Simulation summary

Compound & Space group & System & Functional & Calculated electronic band gap [eV] & experimental value \\
\hline
monoclinic lithium metaborate & - & uniaxial [001] strain of -0.75% & HSE06@PBE & 7.5 & unstrained LiBO2 (P21/c): optical gap = 7.56 eV (vacuum-UV transmission cutoff) \\
LuTmIn2 & Fm-3m & - & DFT (r2SCAN) & 0.0 & - \\